Measurements on GaNb4S8 (F-43m) find a volume of 19.14 Å³/atom (293 K, diffraction). lacunar spinel GaNb4S8 was studied in vdW-DF-cx, where its volume equals 18.9 Å³ per atom.
Within PBEsol, Heusler Pd2HfGa is found to have a volume of 15.9 Å³ per atom.
Measurements on Cr23C6 (Fm-3m) find a volume of 10.41 Å³/atom (diffraction). cubic Cr23C6 in Fm-3m was studied in BEEF-vdW, where its volume equals 10.2 Å³ per atom.
In experiments on Cs2CO3 (P21/c), the volume is 21.21 Å³/atom (diffraction). Within vdW-DF3-opt2, monoclinic cesium carbonate (Cs2CO3) in P21/c is found to have a volume of 20.4 Å³ per atom.